BaMgTe2O7 (Ama2): calculated and measured properties

Volume. Experiment gives 14.04 Å³/atom (296 K, diffraction). Calculations give 13.65 Å³/atom with HSE06+D3, 14.22 Å³/atom with HSE06, 14.8 Å³/atom with PET-OMat-S (machine-learned potential), 13.91 Å³/atom with r2SCAN+rVV10, 14.12 Å³/atom with r2SCAN, 14.69 Å³/atom with PBE and 14.33 Å³/atom with SevenNet-0+D3(BJ) (machine-learned potential).